Computed values

Q: What does GGA-PBEsol give for ZnYLaCa in I4/mmm?
A: The atomic volume is 30.1 Å³ per atom.

Q: What does HSE06+D3(BJ) give for SnTaZrS<sub>6</sub> in P3m1 (P = 3 GPa)?
A: The atomic volume is 19.2 Å³ per atom.

Task: estimate the r2SCAN-L result for AlCuTe<sub>2</sub> in R3m (uniaxial strain ε = +1.5% along [1-100]).
Answer: atomic volume 27.8 Å³ per atom

Q: What does r2SCAN meta-GGA give for Cu<sub>4</sub>O<sub>3</sub> in I4<sub>1</sub>/amd?
A: The atomic volume is 11.8 Å³ per atom.
In experiments on Cu4O3 (I41/amd), the volume is 12.09 Å³/atom (diffraction).